Formula; Space group; System; measured; Functional; Volume [A^3/atom]
manganese gallium selenide; No. 121; -; MnGa2Se4 (I-4): volume = 24.76 Å³/atom (diffraction); DFT (PBE); 25.5
Li2AuIn; No. 216; -; volume = 16.90 Å³/atom (diffraction); DFT (PBE); 17.5
InGaS2; P-6m2; -; -; PBE+D3(BJ); 23.7
CoGe3; No. 136; -; -; SevenNet-l3i5 (machine-learned potential); 17.2
B3N2As; No. 187; -; -; GFN1-xTB (tight binding); 10.9
Hg3S2Te; No. 156; -; -; Stillinger-Weber (force field); 27.6
Au3CuSn4; No. 10; -; -; r2SCAN meta-GGA; 21.9
MoRu3; No. 194; -; -; r2SCAN meta-GGA; 14.0
TiTa5Ru6; No. 10; biaxially strained by -1% in the (010) plane; -; DFT (PBE); 15.6
Al3InP4; P-43m; +0.5% uniaxial strain along [001]; -; DFT (PBEsol); 21.6
CdAs; Pbca; -; -; DFT (PBE); 24.8
tungsten disulphide; No. 194; biaxially strained by -1.5% in the (0001) plane; unstrained WS2 (P63/mmc): volume = 17.68 Å³/atom (diffraction); DFT-LDA; 16.7
Er4MnS7; No. 8; -; -; DFT (PBE); 21.5
TiSi6C7; No. 160; biaxially strained by -1.5% in the (0001) plane; -; DFT (PBEsol); 10.4
K2BiNbO6; No. 225; -; -; r2SCAN meta-GGA; 13.8
PtNi3Al4; P4/mmm; -; -; PET-OMat-S (machine-learned potential); 12.7